First-principles data

At the MACE-MPA-0 (machine-learned potential) level, YNiAl5 in P4/mmm (remark: without LO-TO splitting) shows a highest zone-center phonon frequency of 355 cm⁻¹.
At the MACE-MPA-0 (machine-learned potential) level, V2SiO5 in I41/amd (-4.5% uniaxial strain along [001], other dimensions held) (remark: without LO-TO splitting) shows a highest zone-center phonon frequency of 949 cm⁻¹.
At the r2SCAN+SOC level, CoNiAgIr in Pmm2 (uniaxial strain ε = -1% along [010]) shows a net magnetic moment of 0.89 μB per atom.
At the mTASK level, CaMg2NBi in P4/mmm (fixed CaMg2NSb cell) shows a median energy of the optical transitions of 4.749 eV.
According to PET-MAD-S 1.6 (machine-learned potential), Y2CuPd in Fm-3m has a formation energy of -0.58 eV per atom.
At the PBEsol+D3(BJ) level, Cu2GeTe3 in Imm2 ((010) biaxial strain, ε = -2%) shows a density of states within about 0.2 eV of the Fermi level of 0.176 states/eV per atom.
According to DFT (PBEsol), CdPb2S3 in Immm has a formation energy of -0.54 eV per atom.
At the vdW-DF-cx level, MoPt2 in Immm shows a density of states within about 0.2 eV of the Fermi level of 0.626 states/eV per atom and a mean Fermi velocity of 5.229 10⁵ m/s.
At the DFT (r2SCAN) level, Na2HgSiS4 in I-42m (uniaxial strain ε = -4.5% along [110]) shows a lowest optical phonon at the zone centre (negative if imaginary) of 36.76 cm⁻¹.
According to DFT (r2SCAN), GeSn9 in R3m (remark: without LO-TO splitting) has a highest zone-center phonon frequency of 216 cm⁻¹.
According to DFT (PBEsol), W2MoAl in Ama2 has a resistivity at 300 K of 23.7 μΩ cm.
At the DFT (r2SCAN) level, Fr3CsPt2H4 in Amm2 shows a mean electronic relative permittivity of 4.717 and a long-wavelength refractive index (mean over directions) of 2.172.
According to PBE0-1/3, monoclinic KO3Cl in P21/m has a computed smallest direct gap of 9.092 eV. In experiments on it, the band gap is 8.0 eV (reflection and photoemission yield spectra).
At the DFT (LDA) level, β-TeO3 ((0001) biaxial strain, ε = -3%) shows a volume of 10.6 Å³ per atom. Experiment gives unstrained TeO3 (R-3c) a volume of 11.27 Å³/atom (diffraction).
At the DFT (r2SCAN) level, Pd3Si2 in R-3m ((0001) biaxial strain, ε = -1.2%) (remark: without LO-TO splitting) shows a highest zone-center phonon frequency of 387 cm⁻¹.
At the PET-MAD-S 1.6 (machine-learned potential) level, GaAl4N5 in I-4 (at 2.5 GPa) shows a volume of 10.5 Å³ per atom.
According to DFT (r2SCAN), Sn2S5 in C2/m has a volume of 27.7 Å³ per atom.
At the HSE06+D3 level, GaBrI2 in P-1 (at 4 GPa) (remark: without LO-TO splitting) shows a highest zone-center phonon frequency of 305 cm⁻¹.
According to rev-vdW-DF2, CaSb2S4 in R-3m has a mean electron effective mass of 0.27 electron masses.
At the DFT (r2SCAN) level, Cs3Bi3Te2SSe3 in Cm (remark: without LO-TO splitting) shows a highest zone-center phonon frequency of 209 cm⁻¹.
According to DFT (PBEsol), ZrNiCuAl in F-43m ((001) biaxial strain, ε = -0.75%) has a lowest optical phonon at the zone centre (negative if imaginary) of 122.7 cm⁻¹.
According to rVV10, CuSiO3 in Pmma ((001) biaxial strain, ε = -0.5%) (remark: not the ground state) has a largest spin moment on one atom of 0.664 μB, an energy relative to the unstrained cell of 0.309 meV/atom and a mean in-plane stress, positive in tension of -0.841 GPa.
According to DFT (r2SCAN), AgInSe2O8 in C2/m (remark: doubtful: two programs disagree under PBEsol) has a computed band gap of 1.32 eV.
According to r2SCAN+D3(BJ)-ATM, SrAgSCl in P4/nmm has a static dielectric constant of 24.2.